FeNi3 (I4/mmm, No. 139) by r²SCAN => largest local moment 3.12 μ_B, saturation magnetisation μ_0M_s 1.37 T, absolute DOS spin polarization at EF 72 %, energy change from FM to the most stable non-FM ordering 81 meV per magnetic atom; vs experiment: FeNi3 (Cu3Au (L1_2) type, ordered, Pm-3m): saturation magnetisation = 1.265 T (298 K); FeNi3 (Pm-3m): ordered moment = 3 μB (for Fe, ordered alloy, approximate value, neutron scattering)
Cu2Ni (Immm, No. 71) by r²SCAN => formation energy from the elements 0.04 eV atom⁻¹
chalcopyrite copper indium selenide (I-42d, No. 122) by r²SCAN => mean atomic volume 24.6 Å3/atom; vs experiment: volume = 24.24 Å³/atom (diffraction)
ZrBe2 (P6/mmm) by r²SCAN => G 101 GPa, tensile modulus 237 GPa
MoTa2Te2 (I4/mmm, No. 139) by r2SCAN+rVV10 => mean atomic volume 21.9 Å3/atom
AgCu2Se4Ta (Pma2, No. 28) by DD-r2SCANH with spin-orbit coupling => DD-r²SCANH direct–fundamental gap difference Eg,dir − Eg 0.09 eV
(115)-oriented Be3Ga7Ir8Pt2 surface (P4mm, No. 99) by r²SCAN => surface energy 1.63 J m⁻²
Ba3O4 (P63/mmc, No. 194) by r²SCAN => calculated Eg (direct) 2.67 eV